First-principles data

(100)-oriented WGeSi surface in I4mm, no. 107, 9.9 Å thick by revPBE => work function 4.70 eV
(110)-oriented fcc calcium metal surface in Fm-3m, no. 225, 7.8 Å thick by PBEsol => work function 2.47 eV; vs experimental value: Ca (Fm-3m): work function = 2.87 eV
cobalt monoboride (CoB) in Pnma, no. 62, (001) facet, 7.8 Å thick by LDA => work function 5.39 eV
(100)-oriented HfNi2Si2 surface in I4/mmm, no. 139, 3.7 Å thick by r2SCAN => work function 4.48 eV